Compound	Space group	Case	Functional	Remark	Highest phonon wavenumber at q = 0 (without LO–TO splitting) [1/cm]	measured
Cd4SSe2Te	P-4m2	-	Stillinger-Weber (force field)	without LO-TO splitting	364	-
AgTaCl6	R-3	at a pressure of 1.5 GPa	r²SCAN	without LO-TO splitting	385	-
1T-PtTe2	-	-	rVV10	without LO-TO splitting	155	-
InGa3P3Sb	P3m1	at 1 GPa	GGA-PBEsol	without LO-TO splitting	367	-
HgZn7S4Se4	P3m1	-	GGA-PBEsol	without LO-TO splitting	330	-
BaGeAs2O8	C2/m	(001)-plane biaxial strain: +1%, cell clamped out of plane	r²SCAN	without LO-TO splitting	927	-
Cd3PBr2Cl	Pm	-	r²SCAN	without LO-TO splitting	352	-
YTi2	R-3m	-	GGA-PBEsol	without LO-TO splitting	262	-
Ti2Bi	I4/mmm	+3% biaxial strain in the (100) plane	LDA	without LO-TO splitting	293	-
CsRb2BiF6	R3	-	SevenNet-0 (machine-learned potential)	without LO-TO splitting	417	-
HfNb2Mo	P4/mmm	+4.5% shear strain between [001] and [100]	r²SCAN	without LO-TO splitting	225	-
IrGa2	Fm-3m	-	SevenNet-0 (machine-learned potential)	without LO-TO splitting	165	-
HfTeSe	C2/m	ε_biax = +0.75% in the (100) plane	r²SCAN+D3(BJ)	without LO-TO splitting	203	-
Ba4MgTe5	R-3m	-	r²SCAN	without LO-TO splitting	199	-
NiCuTe	F-43m	at a pressure of 20 GPa	HSE	without LO-TO splitting	282	-
SrPtO3	Imma	ε_biax = -2% in the (100) plane	MACE-MPA-0 (machine-learned potential)	without LO-TO splitting	574	-
Nb6RhAu	Pm-3	-	GGA-PBEsol	without LO-TO splitting	283	-
ordered MgS0.8Te0.2	I-4m2	(001)-plane biaxial strain: +2%, cell clamped out of plane	SG4	without LO-TO splitting	361	-
hexagonal NbB2	-	ε_biax = +1.6% in the (10-10) plane	PBEsol+SOC	without LO-TO splitting	816	-
Li2Al2Se3Te	C2	-	r²SCAN	without LO-TO splitting	376	-
gamma-CsPbI3	Pnma	-0.5% biaxial strain in the (001) plane	GGA-PBEsol	without LO-TO splitting	116	-
delafossite AgAlO2	R-3m	+1.6% biaxial strain in the (0001) plane	GGA-PBEsol	without LO-TO splitting	684	unstrained AgAlO2 (3-layer polytype, R-3m): highest zone-centre phonon = 711 cm⁻¹ (powder, Raman)
MgTiPtIr	F-43m	-	PET-OMat-S (machine-learned potential)	without LO-TO splitting	316	-
BeCd4S2Te3	R3m	-	GGA-PBEsol	without LO-TO splitting	575	-
YHfAl6	P-6m2	-	PET-OMat-S (machine-learned potential)	without LO-TO splitting	311	-
Cu2GeS3	P31m	-	PET-MAD-S 1.6 (machine-learned potential)	without LO-TO splitting	373	-
AgInTe2	I-42m	ε_biax = +0.5% in the (110) plane	GGA-PBEsol	without LO-TO splitting	211	unstrained AgInTe2 (I-42d): highest zone-centre phonon = 168 cm⁻¹ (far-infrared reflectivity)
La2NiP2	I4/mmm	+1.5% biaxial strain in the (100) plane	HSE	without LO-TO splitting	376	-
hexagonal WC	P-6m2	(11-20)-plane biaxial strain: +3%, cell clamped out of plane	HSE	without LO-TO splitting	599	-
V8Rh	I4/mmm	under uniaxial strain of +2.4% in the [001] direction	GGA-PBEsol	without LO-TO splitting	326	-
MgAgCl3	P-31m	(11-20)-plane biaxial strain: +2.4%, cell clamped out of plane	GGA-PBEsol	without LO-TO splitting	292	-
Mg2BN2Cl	C2/c	-	r²SCAN	without LO-TO splitting	1765	-